First-principles data

| Formula | Space group | Case | Theory | Result | lab value |
|---|---|---|---|---|---|
| C54 TiSi2 | Fddd, no. 70 | - | LDA | lattice constant a 4.735 Å; lattice constant b 8.137 Å; lattice constant c 8.444 Å; density 4.248 g/cm³; mean distance to the nearest neighbour 2.508 Å; shortest distance from Si to its first shell of neighbours 2.503 Å | a = 4.8, b = 8.268, c = 8.552 Å (diffraction, on the paper's own axes), density = 4.13 g/cm³ (pycnometry) |
| K2NiF4-type SnBa2O4 | - | under biaxial strain of +1.5% in the (110) plane | PBEsol | lattice constant a 4.163 Å; lattice constant c 13.36 Å; density 6.564 g/cm³; mean distance to the nearest neighbour 2.244 Å; shortest distance from Sn to its first shell of neighbours 2.081 Å; longest distance from Sn to its first shell of neighbours 2.086 Å | SnBa2O4 (I4/mmm): density = 6.4 g/cm³ (nanostructure, experimental, nanocrystalline powder, hydrostatic in toluene); unstrained SnBa2O4 (K2MgF4 type, I4/mmm): a = 4.14, c = 13.295 Å |